DFT results

crystal; space group; method; remark; calculated band gap [eV]; lab value
shandite-type Ni3S2Tl2; -; r2SCAN; -; 0.00; -
Ga2Se; I41/amd; r²SCAN+rVV10; -; 0.00; -
Ti2ReCo; Fm-3m; r2SCAN; -; 0.00; -
NaSr2CdSnBi; P3m1; r²SCAN+rVV10; without spin-orbit coupling; 0.21; -
MnO3Sr2; Pca2_1; HSE06; -; 2.50; -
Cu4GeO4; P4/mmm; r2SCAN; -; 0.00; -
Cs2NaLuAl2V8Si14O46; P1; r²SCAN+U+rVV10; -; 0.72; -
BeCd2HgTe4; P3; r²SCAN+rVV10; -; 0.37; -
O3SrTc; C2/m; r2SCAN; -; 0.61; -
Cu2O3Zn; F222; r²SCAN+U; -; 1.36; -
marcasite LiO2; Pnnm; HSE06; -; 2.25; -
BP; P6_3mc; r2SCAN; -; 1.54; BP (F-43m): band gap = 2.0 eV (300 K)